Calculated properties

[PBE] rocksalt hafnium nitride (space group #225): mean density of states in a window of roughly ±0.2 eV centred on E_F = 0.303 states/eV per atom, Fermi-surface average of v_F = 10.96 10⁵ m/s
[r²SCAN] Cr7NaO12 (space group #204): net spin moment = 0.95 μB per atom
[HSE06] half-Heusler FeTaSb (space group #216), +0.5% (001) biaxial strain (remark: doubtful: the differences between the cells may be largely numerical noise or rounding): calculated band gap = 1.60 eV; vs measured: unstrained FeTaSb (F-43m): band gap 0.53 eV (room-temperature FTIR reflectance)
[r²SCAN] TlScGe (space group #216): mean density of states in a window of roughly ±0.2 eV centred on E_F = 0.804 states/eV per atom, Fermi-surface average of v_F = 4.461 10⁵ m/s
[r2SCAN+rVV10] ReMoW2Se8 (space group #25): length of lattice vector a = 3.290 Å, b-axis length = 13.15 Å, unit-cell edge length c = 5.739 Å, ρ = 8.571 g cm⁻³, mean distance to the closest neighbouring atom = 2.520 Å
[GFN1-xTB (tight binding)] HfGeSi4N8 (space group #160), -2% (10-10) biaxial strain: direction-averaged hole mass m_h (harmonic mean) = 1.097 m_e, strain energy E_s = 11.48 meV/atom, average in-plane normal stress (+ tensile, − compressive) = -9.850 GPa
[PBE] GaInSc2Cd2O8 (space group #12), -3% (010) biaxial strain: strain energy E_s = 18.09 meV/atom, average in-plane normal stress (+ tensile, − compressive) = -7.053 GPa
[PET-MAD-S 1.6 (machine-learned potential)] ordered AlP0.25As0.75 (space group #160), +3% (0001) biaxial strain: average volume per atom = 23.4 A^3/atom